Simulation summary

## Re3S3Se2Te [Cm]
r2SCAN+rVV10 results
volume: 20 Å³ per atom

## Ba3In4O9 [R3]
DFT-PBEsol results
volume: 15 Å³ per atom

## NaH2N [P-421m], -1% equibiaxial strain in (001)
rVV10 results
volume: 10 Å³ per atom
measured: unstrained NaH2N (Fddd): volume = 11.79 Å³/atom (diffraction)

## CdGeBi2 [I-42d]
DFT-r2SCAN results
volume: 35 Å³ per atom

## CrMn2Ni [P4/mmm], uniaxial strain ε = -0.75% along [100]
DFT-r2SCAN results
remark: doubtful
volume: 13 Å³ per atom

## SrAu2ZnGa [I-4m2]
DFT-PBEsol results
volume: 21 Å³ per atom

## TaNbCo3Cu [R3m], +3% equibiaxial strain in (0001)
DFT-r2SCAN results
volume: 13 Å³ per atom

## Pb3SnSe4 [R-3m], -2% equibiaxial strain in (0001)
DFT (LDA) results
volume: 26 Å³ per atom

## AgCuAl6 [Fm-3m]
DFT (LDA) results
volume: 15 Å³ per atom

## ThCr2Si2-type LaCo2P2, under 2 GPa pressure
DFT-r2SCAN results
volume: 16 Å³ per atom

## Sc2MoAl2Ga [C2/m]
PET-OMAD-S (machine-learned potential) results
volume: 17 Å³ per atom

## Lu2InSn3O6 [C2/m], -3% equibiaxial strain in (010)
HSEsol+SOC results
volume: 15 Å³ per atom